{"compound": "Hf3ZrO8", "space_group": "I-42m", "system": "+3% biaxial strain in the (100) plane", "method": "PBEsol", "atomic volume [A^3/atom]": 11.4}
{"compound": "rock-salt PbTe", "space_group": "Fm-3m", "method": "r²SCAN", "atomic volume [A^3/atom]": 34.9, "measured": "volume 33.36 Å³/atom (120 K, diffraction)"}
{"compound": "monoclinic ordered Hf0.5Zr0.5O2", "space_group": "Pc", "system": "-0.5% equibiaxial strain in (001)", "method": "r²SCAN", "atomic volume [A^3/atom]": 11.1}
{"compound": "hexagonal Ni6BAs2", "space_group": "P-62m", "method": "PBEsol", "atomic volume [A^3/atom]": 10.7}
{"compound": "hexagonal Mg2Pt", "space_group": "P6222", "method": "PBEsol", "atomic volume [A^3/atom]": 18.6}
{"compound": "monoclinic TlAg3Se2", "space_group": "C2/m", "system": "-0.8% equibiaxial strain in (001)", "method": "PET-OMAD-S (machine-learned potential)", "atomic volume [A^3/atom]": 22.4}
{"compound": "ε-CoSi", "method": "PBEsol", "atomic volume [A^3/atom]": 10.6}
{"compound": "cubic SrMn7O12", "space_group": "Im-3", "method": "PBE+U", "atomic volume [A^3/atom]": 10.7}